Relaxed structures from a DFT study of interstitial Ar in BN (F-43m)

They can include metastable forms and reference structures, such as a clean host or a free molecule. Learned potentials proposed many of the starting structures, and made any amorphous part.

A periodic cell (ArB64N64, charge +1, net moment 1 μB), relaxed in r2SCAN with forces of up to 0.13 eV/Å left:
129
Lattice="-7.2194 0 7.2194 0 7.2194 7.2194 -7.2194 7.2194 0" pbc="T T T"
B -1.822 1.809 0.013
B -3.605 3.606 0.009
B -0.017 0.068 0.075
B -1.821 0.007 1.816
B -0.012 1.805 1.811
B -1.822 3.601 1.804
B -7.232 5.425 1.812
B -3.607 5.413 1.821
B -5.413 7.236 1.835
N -2.728 2.704 2.708
N -4.533 4.51 2.704
N -6.327 6.323 2.709
N -8.136 8.122 2.711
B -0.013 3.543 3.549
B -1.821 1.799 3.609
B -7.227 3.611 3.615
B -3.648 3.596 3.603
B -9.024 5.416 3.612
B -5.432 5.414 3.612
B -1.895 5.412 3.551
B -10.823 7.222 3.612
B -7.232 7.22 3.615
B -3.628 7.221 3.614
B -5.412 8.999 3.599
N -4.533 2.7 4.514
N -6.328 4.511 4.514
N -2.766 4.501 4.503
N -8.127 6.317 4.515
N -4.533 6.32 4.512
N -9.93 8.123 4.513
N -6.325 8.122 4.51
N -8.138 9.923 4.513
B -0.824 5.34 5.346
B -7.232 1.806 5.43
B -3.606 1.815 5.419
B -1.894 3.546 5.417
B -9.024 3.606 5.421
B -5.432 3.607 5.419
B -10.806 5.414 5.42
B -7.228 5.413 5.42
B -3.657 5.415 5.421
B -9.024 7.221 5.418
B -5.431 7.221 5.421
B -1.893 7.277 5.426
B -7.231 9.022 5.41
B -3.604 9.011 5.42
B -12.549 7.338 5.476
N -6.326 2.705 6.326
N -8.127 4.509 6.321
N -4.533 4.509 6.324
N -9.92 6.321 6.325
N -6.328 6.317 6.321
N -2.763 6.33 6.334
N -8.123 8.124 6.318
N -4.531 8.128 6.322
N -11.677 8.178 6.34
N -9.96 9.903 6.321
N -6.324 9.941 6.292
N -8.343 11.654 6.407
B -5.412 1.828 7.242
B -7.231 3.607 7.227
B -3.629 3.608 7.226
B -9.025 5.411 7.226
B -5.432 5.414 7.227
B -10.794 7.235 7.241
B -7.225 7.218 7.224
B -3.647 7.23 7.237
B -9.023 9.022 7.222
B -5.425 9.028 7.226
B -7.236 10.833 7.219
B -1.892 5.421 7.283
B -12.548 5.469 7.345
N -8.137 2.705 8.126
N -9.931 4.509 8.127
N -6.326 4.505 8.126
N -8.125 6.314 8.127
N -4.532 6.318 8.132
N -9.909 8.13 8.133
N -6.327 8.123 8.126
N -2.727 8.124 8.129
N -11.729 9.926 8.126
N -8.119 9.931 8.121
N -4.526 9.931 8.123
N -9.958 11.733 8.145
N -6.326 11.76 8.11
N -8.139 13.54 8.127
N -11.677 6.336 8.183
N -13.545 8.165 8.168
B -5.412 3.592 9.005
B -7.232 5.404 9.027
B -3.604 5.415 9.017
B -9.024 7.216 9.027
B -5.427 7.219 9.034
B -10.821 9.023 9.03
B -7.223 9.024 9.029
B -3.627 9.023 9.03
B -9.024 10.831 9.029
B -5.427 10.828 9.026
N -8.14 4.509 9.925
N -9.96 6.316 9.906
N -6.326 6.287 9.945
N -11.73 8.121 9.931
N -8.12 8.117 9.933
N -4.527 8.117 9.935
N -13.544 9.883 9.887
N -9.909 9.918 9.922
N -6.328 9.925 9.929
N -11.675 11.711 9.869
N -8.125 11.734 9.925
N -9.93 13.537 9.928
B -12.546 12.574 10.714
B -7.239 7.214 10.838
B -9.024 9.024 10.837
B -5.427 9.019 10.834
B -10.793 10.812 10.818
N -13.31 11.441 11.444
N -8.343 6.401 11.658
N -9.957 8.142 11.737
N -11.674 9.865 11.716
N -8.124 9.922 11.737
N -9.919 11.726 11.73
N -11.709 13.533 11.735
N -6.326 8.105 11.763
B -12.544 10.708 12.581
Ar -13.683 12.635 12.645
N -8.139 8.123 13.544
N -9.93 9.924 13.542
N -11.708 11.732 13.538
N -13.324 13.824 13.828

A periodic cell (ArB64N64, charge +3, net moment 1 μB), relaxed in HSE06 with forces of up to 0.13 eV/Å left:
129
Lattice="-7.2194 0 7.2194 0 7.2194 7.2194 -7.2194 7.2194 0" pbc="T T T"
B -0.035 0.063 0.061
B -0.008 1.803 1.804
B -5.402 3.598 1.803
B -7.203 5.415 1.818
B -9.026 7.222 1.82
N -2.702 2.706 2.704
N -4.498 4.508 2.706
N -6.303 6.317 2.704
N -8.116 8.119 2.702
B -0.036 3.546 3.545
B -5.403 1.803 3.599
B -7.204 3.609 3.609
B -3.635 3.57 3.57
B -9.004 5.413 3.61
B -5.417 5.408 3.605
B -10.803 7.221 3.604
B -7.211 7.214 3.611
B -9.026 9.004 3.602
N -4.498 2.708 4.506
N -6.306 4.51 4.507
N -2.684 4.539 4.537
N -8.107 6.315 4.508
N -4.514 6.319 4.504
N -9.913 8.117 4.506
N -6.304 8.119 4.506
N -8.123 9.912 4.511
B -7.204 1.819 5.414
B -9.004 3.611 5.413
B -5.416 3.606 5.408
B -10.788 5.413 5.413
B -7.209 5.413 5.412
B -3.706 5.415 5.414
B -1.632 5.401 5.401
B -9.004 7.214 5.411
B -5.417 7.22 5.417
B -12.524 7.332 5.433
B -10.808 9.021 5.408
B -7.204 9.005 5.41
B -9.063 10.687 5.452
N -6.304 2.706 6.314
N -8.107 4.51 6.313
N -4.514 4.507 6.316
N -9.903 6.318 6.316
N -6.306 6.316 6.314
N -2.687 6.288 6.286
N -8.103 8.12 6.313
N -4.498 8.118 6.315
N -11.67 8.167 6.327
N -9.946 9.884 6.322
N -6.302 9.935 6.291
N -8.325 11.655 6.381
B -9.026 1.82 7.222
B -10.803 3.603 7.222
B -7.211 3.611 7.214
B -9.004 5.412 7.214
B -5.417 5.418 7.22
B -10.776 7.228 7.228
B -7.204 7.216 7.216
B -12.612 9.047 7.223
B -9.001 9.009 7.224
B -5.403 9.022 7.227
B -10.83 10.819 7.226
B -7.199 10.822 7.221
B -12.522 5.433 7.332
B -3.636 7.255 7.254
B -9.064 12.596 7.348
N -8.116 2.705 8.117
N -9.913 4.508 8.116
N -6.304 4.508 8.117
N -8.103 6.315 8.117
N -4.499 6.317 8.116
N -13.519 8.147 8.145
N -9.894 8.126 8.124
N -6.303 8.121 8.119
N -2.702 8.119 8.117
N -11.717 9.925 8.119
N -8.099 9.929 8.114
N -4.503 9.926 8.116
N -6.302 11.752 8.107
N -8.122 13.531 8.127
N -11.669 6.329 8.165
N -9.945 11.722 8.156
B -9.026 3.602 9.004
B -10.807 5.409 9.021
B -7.204 5.41 9.005
B -12.611 7.224 9.047
B -9.001 7.224 9.009
B -5.403 7.226 9.022
B -10.804 9.023 9.022
B -7.198 9.022 9.023
B -3.61 9.022 9.023
B -12.612 10.822 8.998
B -9.001 10.821 9.035
B -10.808 12.636 9.023
N -8.123 4.513 9.909
N -9.946 6.324 9.883
N -6.303 6.293 9.933
N -11.716 8.121 9.923
N -8.099 8.115 9.928
N -4.503 8.118 9.925
N -13.52 9.899 9.897
N -9.895 9.919 9.917
N -6.303 9.924 9.922
N -11.672 11.716 9.879
N -8.103 11.73 9.922
N -9.913 13.536 9.924
B -9.063 5.452 10.687
B -12.528 12.612 10.716
B -10.83 7.227 10.818
B -7.2 7.22 10.823
B -12.612 8.998 10.821
B -9.001 9.036 10.821
B -10.777 10.817 10.816
N -13.331 11.463 11.461
N -8.325 6.381 11.654
N -6.303 8.108 11.749
N -9.944 8.158 11.721
N -11.671 9.88 11.714
N -8.103 9.925 11.728
N -9.903 11.727 11.725
N -11.702 13.533 11.73
B -9.064 7.348 12.595
B -10.808 9.024 12.636
B -12.526 10.716 12.611
Ar -13.751 12.637 12.644
N -8.122 8.13 13.528
N -9.913 9.926 13.534
N -11.699 11.731 13.533
N -13.322 13.807 13.804

A periodic cell (ArB64N64, charge +2), relaxed in HSE06 with forces of up to 0.24 eV/Å left:
129
Lattice="-7.2194 0 7.2194 0 7.2194 7.2194 -7.2194 7.2194 0" pbc="T T T"
B -0.001 0.069 0.069
B -7.205 5.416 1.815
B -9.024 7.22 1.82
N -2.703 2.705 2.703
N -4.497 4.509 2.707
N -6.304 6.318 2.705
N -8.118 8.118 2.705
B -0.003 3.539 3.539
B -7.204 3.609 3.609
B -3.632 3.57 3.57
B -9.007 5.412 3.61
B -5.416 5.41 3.604
B -10.809 7.214 3.611
B -7.213 7.215 3.61
B -9.024 9.003 3.604
N -4.498 2.709 4.507
N -6.306 4.51 4.508
N -2.678 4.541 4.539
N -8.108 6.314 4.509
N -4.511 6.319 4.505
N -9.914 8.116 4.508
N -6.304 8.118 4.505
N -8.123 9.906 4.508
B -7.205 1.816 5.416
B -9.007 3.611 5.412
B -5.415 3.605 5.409
B -10.796 5.413 5.413
B -7.211 5.413 5.412
B -3.694 5.417 5.416
B -1.587 5.392 5.392
B -9.007 7.214 5.413
B -5.416 7.222 5.416
B -10.81 9.017 5.413
B -7.205 9.008 5.409
B -9.055 10.684 5.45
B -12.543 7.32 5.466
N -6.304 2.707 6.316
N -8.108 4.511 6.312
N -4.512 4.507 6.316
N -9.904 6.319 6.317
N -6.306 6.316 6.313
N -2.685 6.289 6.287
N -8.104 8.118 6.313
N -4.498 8.118 6.314
N -11.669 8.169 6.331
N -9.943 9.885 6.323
N -6.303 9.933 6.289
N -8.315 11.653 6.38
B -9.024 1.82 7.22
B -10.81 3.611 7.214
B -7.213 3.61 7.215
B -9.007 5.413 7.213
B -5.416 5.416 7.222
B -10.781 7.23 7.229
B -7.205 7.217 7.217
B -12.616 9.043 7.232
B -8.999 9.009 7.225
B -5.404 9.026 7.222
B -10.828 10.818 7.228
B -7.192 10.829 7.214
B -12.542 5.465 7.32
B -3.632 7.253 7.253
B -9.057 12.601 7.346
N -8.119 2.707 8.115
N -9.915 4.51 8.114
N -6.304 4.507 8.116
N -8.104 6.315 8.116
N -4.499 6.316 8.116
N -9.893 8.127 8.125
N -6.303 8.12 8.119
N -2.703 8.12 8.118
N -11.714 9.925 8.119
N -8.096 9.93 8.113
N -4.504 9.928 8.116
N -6.303 11.754 8.109
N -8.121 13.533 8.132
N -11.669 6.333 8.167
N -13.531 8.161 8.159
N -9.941 11.723 8.153
B -9.024 3.604 9.002
B -10.81 5.414 9.017
B -7.205 5.408 9.008
B -12.616 7.232 9.042
B -9 7.225 9.009
B -5.405 7.221 9.027
B -14.433 9.023 9.022
B -10.804 9.023 9.023
B -7.198 9.022 9.023
B -3.611 9.021 9.022
B -12.617 10.814 9.004
B -8.999 10.821 9.034
B -5.404 10.822 9.018
B -10.81 12.631 9.027
N -8.124 4.51 9.903
N -9.944 6.324 9.882
N -6.304 6.291 9.932
N -11.714 8.121 9.923
N -8.097 8.114 9.929
N -4.504 8.117 9.926
N -13.532 9.886 9.883
N -9.894 9.918 9.917
N -6.303 9.924 9.923
N -11.672 11.713 9.877
N -8.103 11.729 9.924
N -9.914 13.534 9.925
B -9.057 5.45 10.684
B -12.549 12.578 10.729
B -10.829 7.229 10.817
B -7.194 7.213 10.83
B -12.617 9.004 10.814
B -9 9.035 10.821
B -5.405 9.017 10.823
B -10.783 10.816 10.816
N -13.369 11.471 11.47
N -8.319 6.381 11.651
N -9.941 8.156 11.721
N -11.672 9.879 11.711
N -8.103 9.926 11.727
N -9.904 11.726 11.724
N -11.697 13.534 11.73
N -6.303 8.11 11.752
B -9.059 7.346 12.6
B -10.811 9.027 12.63
B -12.549 10.729 12.578
Ar -13.718 12.645 12.642
N -8.122 8.134 13.531
N -9.915 9.928 13.532
N -11.697 11.731 13.532
N -13.355 13.802 13.801

A periodic cell (ArB64N64, charge +1, net moment 1 μB), relaxed in HSE06:
129
Lattice="-7.2194 0 7.2194 0 7.2194 7.2194 -7.2194 7.2194 0" pbc="T T T"
B -3.624 1.785 1.839
B -1.804 3.606 1.83
B -3.613 5.413 1.812
B -7.216 9.017 1.811
N -2.711 2.699 2.713
N -4.513 4.509 2.703
N -6.314 6.314 2.687
N -8.12 8.115 2.702
B -5.412 1.804 3.611
B -3.612 3.607 3.611
B -5.409 5.416 3.595
B -1.806 5.412 3.611
B -10.825 7.217 3.61
B -7.212 7.221 3.594
B -3.617 7.209 3.594
B -9.021 9.018 3.61
B -5.419 9.012 3.593
B -7.216 10.823 3.611
N -4.514 2.705 4.509
N -6.312 4.508 4.494
N -2.707 4.508 4.506
N -8.121 6.317 4.493
N -4.512 6.312 4.497
N -9.924 8.115 4.508
N -6.316 8.117 4.497
N -8.119 9.921 4.506
B -3.609 1.8 5.41
B -5.412 3.615 5.404
B -1.804 3.605 5.407
B -3.611 5.41 5.404
B -7.156 5.473 5.4
B -9.014 7.218 5.403
B -5.414 7.214 5.404
B -1.815 7.213 5.403
B -7.217 9.018 5.404
B -3.676 8.953 5.395
B -5.416 10.814 5.403
Ar -9.02 3.609 6.182
N -6.33 2.731 6.309
N -4.513 4.513 6.308
N -9.897 6.298 6.308
N -2.713 6.314 6.306
N -6.276 6.353 6.313
N -11.733 8.116 6.306
N -8.116 8.116 6.308
N -4.552 8.076 6.312
N -9.927 9.922 6.305
N -6.315 9.916 6.307
N -8.121 11.728 6.305
N -7.836 4.792 6.539
B -5.418 1.799 7.21
B -3.611 3.604 7.204
B -5.389 5.425 7.224
B -1.804 5.412 7.203
B -10.829 7.211 7.209
B -7.203 7.24 7.224
B -3.625 7.191 7.223
B -9.024 9.018 7.203
B -5.437 9.004 7.223
B -7.217 10.825 7.203
B -7.099 3.661 7.31
B -8.966 5.531 7.309
B -1.858 8.902 7.303
B -3.726 10.771 7.303
N -8.123 2.705 8.144
N -9.924 4.508 8.144
N -11.727 6.308 8.106
N -4.511 6.312 8.123
N -13.541 8.12 8.107
N -9.928 8.111 8.101
N -6.316 8.118 8.123
N -11.737 9.92 8.102
N -8.119 9.919 8.1
N -9.929 11.73 8.1
N -6.31 11.728 8.101
N -8.12 13.538 8.101
N -6.256 4.526 8.179
N -8.103 6.374 8.179
N -2.725 8.062 8.173
N -4.567 9.905 8.174
B -3.611 5.411 9.006
B -12.633 7.215 9.009
B -9.025 7.228 9.031
B -5.413 7.215 9.032
B -10.84 9.008 8.989
B -7.218 9.018 9.006
B -12.621 10.824 9.031
B -9.026 10.823 8.979
B -5.423 10.826 9.028
B -7.207 12.641 8.988
B -9.022 14.425 9.027
B -7.202 5.427 9.06
N -8.116 4.513 9.933
N -9.928 6.315 9.922
N -6.309 6.32 9.942
N -11.734 8.114 9.906
N -8.123 8.097 9.894
N -4.519 8.111 9.942
N -13.534 9.92 9.922
N -9.939 9.909 9.871
N -6.293 9.922 9.892
N -11.751 11.725 9.895
N -8.111 11.738 9.868
N -9.925 13.555 9.891
B -9.03 8.962 10.741
B -10.886 10.818 10.741
B -7.157 10.825 10.74
B -9.023 12.691 10.741
B -7.222 7.215 10.829
B -12.634 12.626 10.83
N -8.046 9.837 11.51
N -10.012 11.801 11.511
N -8.124 6.317 11.727
N -9.929 8.114 11.712
N -6.32 8.122 11.732
N -11.734 9.918 11.712
N -13.532 11.725 11.728
N -11.727 13.529 11.732
B -8.949 10.898 11.82
B -7.22 5.41 12.627
B -5.414 7.216 12.631
B -7.223 9.024 12.616
B -10.825 12.626 12.615
N -8.149 8.131 13.526
N -11.717 11.7 13.527
N -13.535 13.533 13.524
N -10.204 9.645 13.734
B -7.219 7.218 14.427
B -12.63 12.63 14.428

A periodic cell (ArB64N64), relaxed in HSE06 with forces of up to 0.19 eV/Å left:
129
Lattice="-7.2194 0 7.2194 0 7.2194 7.2194 -7.2194 7.2194 0" pbc="T T T"
B -3.625 1.784 1.84
B -0.003 1.805 1.805
B -1.804 3.606 1.821
B -3.605 5.407 1.805
N -2.711 2.699 2.716
N -4.513 4.511 2.704
N -6.314 6.315 2.689
N -8.118 8.116 2.705
B -5.412 1.804 3.608
B -3.612 3.607 3.611
B -5.412 5.415 3.602
B -1.806 5.413 3.611
B -10.825 7.217 3.608
B -7.214 7.217 3.602
B -3.613 7.214 3.602
B -9.021 9.017 3.611
B -5.415 9.016 3.601
B -7.215 10.824 3.611
N -4.514 2.705 4.51
N -6.318 4.506 4.501
N -2.708 4.509 4.508
N -8.123 6.311 4.501
N -4.513 6.314 4.5
N -9.923 8.114 4.509
N -6.315 8.117 4.5
N -8.119 9.921 4.508
B -3.609 1.8 5.408
B -5.419 3.615 5.406
B -1.804 3.606 5.407
B -3.612 5.414 5.407
B -7.168 5.461 5.442
B -9.014 7.21 5.406
B -5.414 7.215 5.412
B -7.215 9.017 5.407
B -3.661 8.968 5.44
Ar -9.023 3.605 6.026
N -6.335 2.733 6.305
N -4.513 4.514 6.309
N -9.896 6.293 6.305
N -2.712 6.315 6.309
N -6.267 6.362 6.315
N -11.732 8.116 6.304
N -8.115 8.116 6.309
N -4.561 8.068 6.315
N -9.926 9.922 6.305
N -6.314 9.917 6.309
N -8.12 11.728 6.305
N -7.805 4.823 6.607
N -3.02 9.61 6.601
B -5.425 1.805 7.204
B -3.614 3.606 7.204
B -5.393 5.426 7.229
B -1.804 5.416 7.204
B -10.824 7.204 7.204
B -7.203 7.235 7.229
B -3.624 7.195 7.229
B -9.023 9.015 7.204
B -5.434 9.005 7.229
B -7.213 10.825 7.204
B -7.126 3.685 7.304
B -8.944 5.503 7.304
B -1.881 8.927 7.303
B -3.701 10.748 7.303
N -8.13 2.712 8.138
N -9.916 4.499 8.138
N -11.724 6.307 8.106
N -4.511 6.313 8.127
N -13.541 8.123 8.106
N -9.928 8.11 8.1
N -6.316 8.118 8.126
N -11.739 9.92 8.1
N -8.118 9.919 8.1
N -9.929 11.731 8.099
N -6.308 11.731 8.099
N -8.118 13.54 8.1
N -6.249 4.522 8.189
N -8.107 6.379 8.189
N -2.72 8.053 8.187
N -4.576 9.909 8.187
B -3.612 5.414 9.007
B -12.633 7.216 9.009
B -9.023 7.225 9.03
B -5.413 7.215 9.034
B -10.841 9.008 8.986
B -7.215 9.017 9.007
B -12.623 10.825 9.03
B -9.024 10.825 8.979
B -5.422 10.825 9.029
B -7.206 12.642 8.986
B -9.023 14.426 9.029
B -7.201 5.428 9.06
N -8.116 4.513 9.936
N -9.928 6.315 9.924
N -6.308 6.321 9.944
N -11.733 8.115 9.909
N -8.123 8.091 9.888
N -4.519 8.11 9.944
N -13.534 9.92 9.924
N -9.94 9.908 9.863
N -6.288 9.924 9.887
N -11.758 11.726 9.888
N -8.107 11.741 9.862
N -9.924 13.561 9.887
B -9.019 8.959 10.741
B -10.889 10.829 10.741
B -7.156 10.82 10.741
B -9.029 12.693 10.74
B -7.222 7.214 10.828
B -12.634 12.626 10.828
N -8.021 9.822 11.469
N -10.026 11.827 11.469
N -8.123 6.317 11.728
N -9.924 8.12 11.721
N -6.317 8.119 11.728
N -11.728 9.923 11.72
N -13.532 11.725 11.729
N -11.729 13.531 11.728
B -9.009 10.839 11.758
B -7.218 5.412 12.628
B -9.032 7.221 12.626
B -5.413 7.216 12.627
B -7.228 9.03 12.604
B -12.626 10.816 12.626
B -10.818 12.62 12.604
N -8.15 8.138 13.524
N -11.711 11.698 13.525
N -13.533 13.534 13.523
B -7.222 7.227 14.423
B -12.621 12.626 14.423

A periodic cell (ArB64N64, charge -1, net moment 1 μB), relaxed in HSE06:
129
Lattice="-7.2194 0 7.2194 0 7.2194 7.2194 -7.2194 7.2194 0" pbc="T T T"
Ar -7.307 7.147 0.668
B -3.599 1.81 1.787
N -2.703 2.712 2.688
N -4.523 4.533 2.688
N -6.337 6.33 2.725
N -8.124 8.117 2.725
B -3.624 0.008 3.617
B -1.8 1.808 3.606
B -7.227 3.611 3.617
B -3.614 3.622 3.593
B -0.003 3.629 3.626
B -5.428 5.435 3.606
B -7.227 7.227 3.622
B -3.607 7.232 3.626
B -5.406 9.048 3.646
B -9.051 5.404 3.655
N -4.512 2.724 4.485
N -6.32 4.528 4.501
N -2.716 4.519 4.497
N -8.134 6.321 4.523
N -4.517 6.322 4.516
N -9.927 8.135 4.501
N -6.321 8.133 4.527
N -8.132 9.938 4.516
B -3.607 1.821 5.404
B -9.029 3.621 5.416
B -5.414 3.628 5.404
B -1.823 3.615 5.416
B -10.833 5.426 5.416
B -7.223 5.422 5.414
B -3.62 5.412 5.416
B -9.033 7.231 5.414
B -5.419 7.225 5.419
B -7.23 9.035 5.419
B -3.612 9.028 5.421
B -5.427 10.842 5.421
N -6.351 2.757 6.236
N -11.698 8.103 6.236
N -8.127 4.522 6.312
N -4.522 4.515 6.31
N -9.933 6.328 6.312
N -6.323 6.324 6.315
N -2.71 6.319 6.315
N -8.131 8.132 6.315
N -4.515 8.127 6.32
N -9.939 9.932 6.31
N -6.328 9.94 6.32
N -8.136 11.744 6.315
B -5.749 1.487 6.91
B -10.833 3.622 7.216
B -7.201 3.614 7.2
B -9.03 5.425 7.21
B -5.418 5.409 7.215
B -7.228 7.227 7.213
B -3.609 7.213 7.216
B -10.841 7.253 7.2
B -9.046 9.037 7.215
B -5.42 9.034 7.216
B -7.242 10.846 7.216
B -10.881 10.793 7.252
B -9.115 12.559 7.25
N -8.088 2.701 8.105
N -9.932 4.522 8.11
N -6.313 4.514 8.113
N -8.13 6.325 8.11
N -4.517 6.316 8.118
N -11.754 6.366 8.106
N -9.94 8.141 8.113
N -6.323 8.132 8.112
N -2.69 8.098 8.112
N -8.139 9.937 8.118
N -4.515 9.94 8.11
N -9.999 11.675 8.122
N -6.357 11.765 8.112
N -11.648 10.026 8.22
N -13.185 8.489 8.373
N -8.528 13.146 8.45
B -9.016 3.608 9.008
B -10.846 5.438 9.008
B -7.22 5.411 9.006
B -9.043 7.235 9.006
B -5.416 7.224 9.009
B -7.23 9.039 9.009
B -10.84 9.079 9.031
B -12.595 10.834 9.031
B -9.062 10.809 9.044
B -5.425 10.856 9.007
B -10.865 12.612 9.044
B -12.549 7.344 9.075
B -14.33 9.125 9.075
B -7.308 12.534 9.122
B -9.139 14.367 9.122
N -8.128 4.515 9.91
N -9.94 6.326 9.91
N -6.321 6.319 9.902
N -8.136 8.133 9.903
N -4.506 8.134 9.899
N -6.32 9.949 9.899
N -11.677 8.144 10.006
N -9.925 9.929 9.955
N -13.53 9.997 10.006
N -11.746 11.749 9.955
N -8.146 11.667 10.005
N -10.007 13.529 10.005
B -9.038 5.416 10.8
B -5.419 5.415 10.816
B -7.226 7.228 10.779
B -9.04 9.036 10.816
B -5.405 9.05 10.78
B -10.837 10.837 10.845
N -6.308 8.147 11.628
N -8.139 6.316 11.683
N -9.946 8.124 11.716
N -8.144 9.967 11.678
N -13.55 11.728 11.716
N -11.707 13.53 11.678
N -11.731 9.943 11.759
N -9.942 11.732 11.759
B -5.325 7.208 12.511
B -7.246 9.129 12.511
B -7.229 5.402 12.572
B -9.053 7.226 12.572
N -8.181 8.215 13.295
N -13.458 13.494 13.295
N -9.925 9.932 13.539
N -11.742 11.749 13.539
B -6.861 7.594 13.606
B -8.995 9.02 14.409
B -12.653 12.678 14.409

A periodic cell (ArB64N64, charge -2), relaxed in HSE06 with forces of up to 0.16 eV/Å left:
129
Lattice="-7.2194 0 7.2194 0 7.2194 7.2194 -7.2194 7.2194 0" pbc="T T T"
B -3.59 1.81 1.784
B -5.426 3.645 1.784
N -2.698 2.716 2.689
N -4.519 4.537 2.689
N -6.346 6.326 2.724
N -8.128 8.109 2.724
B -3.628 0.014 3.626
B -7.221 3.607 3.626
B -3.608 3.628 3.595
B -5.43 5.439 3.605
B -7.23 7.224 3.616
B -9.015 9.025 3.605
B -5.414 9.041 3.631
B -9.056 5.399 3.658
N -4.503 2.732 4.487
N -6.314 4.531 4.506
N -2.708 4.527 4.503
N -8.135 6.32 4.527
N -4.513 6.324 4.52
N -9.924 8.141 4.506
N -6.324 8.131 4.527
N -8.13 9.941 4.52
B -3.598 1.829 5.412
B -9.028 3.62 5.413
B -5.407 3.637 5.412
B -1.813 3.628 5.429
B -10.834 5.426 5.413
B -7.223 5.423 5.414
B -3.607 5.422 5.429
B -9.032 7.232 5.414
B -5.418 7.227 5.418
B -7.228 9.036 5.418
B -3.614 9.028 5.417
B -5.426 10.841 5.417
N -6.341 2.773 6.242
N -11.682 8.114 6.242
N -8.127 4.523 6.312
N -4.515 4.523 6.315
N -9.931 6.328 6.312
N -6.321 6.326 6.317
N -2.696 6.327 6.335
N -8.129 8.133 6.318
N -4.514 8.128 6.321
N -9.931 9.94 6.316
N -6.326 9.941 6.321
N -8.127 11.759 6.335
B -5.749 1.487 6.935
B -10.832 3.622 7.21
B -7.2 3.613 7.201
B -9.029 5.425 7.209
B -5.414 5.411 7.219
B -7.226 7.229 7.214
B -3.599 7.218 7.223
B -10.841 7.255 7.201
B -9.044 9.04 7.219
B -5.418 9.037 7.216
B -7.237 10.855 7.224
B -10.879 10.795 7.267
B -9.109 12.564 7.326
Ar -7.452 14.224 7.66
N -8.094 2.701 8.099
N -9.931 4.523 8.108
N -6.315 4.516 8.114
N -8.128 6.326 8.111
N -4.516 6.319 8.123
N -11.753 6.361 8.099
N -9.939 8.14 8.114
N -6.321 8.134 8.113
N -2.686 8.101 8.113
N -8.136 9.939 8.123
N -4.512 9.943 8.108
N -10.009 11.665 8.129
N -6.353 11.769 8.113
N -11.656 10.018 8.211
N -13.258 8.416 8.365
N -8.555 13.118 8.582
B -9.012 3.606 9.003
B -10.848 5.442 9.003
B -7.217 5.411 9.007
B -9.043 7.237 9.007
B -5.411 7.227 9.011
B -7.227 9.044 9.011
B -10.859 9.071 9.025
B -12.603 10.814 9.025
B -12.605 7.329 9.051
B -14.345 9.069 9.051
B -9.062 10.809 9.057
B -7.323 12.548 9.15
B -10.865 12.612 9.057
B -9.125 14.351 9.15
N -8.126 4.516 9.909
N -9.939 6.328 9.909
N -6.318 6.321 9.903
N -8.134 8.136 9.903
N -4.501 8.141 9.897
N -6.313 9.954 9.897
N -11.693 8.133 9.994
N -9.932 9.923 9.957
N -13.542 9.98 9.994
N -8.136 11.644 10.032
N -11.752 11.742 9.957
N -10.03 13.538 10.032
B -7.219 3.621 10.838
B -9.033 5.422 10.802
B -5.416 5.414 10.818
B -10.833 7.236 10.839
B -7.218 7.237 10.779
B -9.04 9.038 10.818
B -5.396 9.058 10.771
B -10.842 10.832 10.844
N -6.293 8.162 11.607
N -8.132 6.322 11.683
N -9.95 8.124 11.713
N -8.139 9.973 11.675
N -13.551 11.724 11.713
N -11.701 13.534 11.675
N -11.736 9.938 11.754
N -9.945 11.729 11.761
B -5.31 7.227 12.505
B -7.227 9.144 12.505
B -7.216 5.415 12.576
B -9.04 7.239 12.576
N -8.171 8.258 13.254
N -13.417 13.504 13.255
N -9.928 9.933 13.535
N -11.741 11.746 13.535
B -6.818 7.638 13.575
B -8.988 9.021 14.401
B -12.653 12.687 14.401
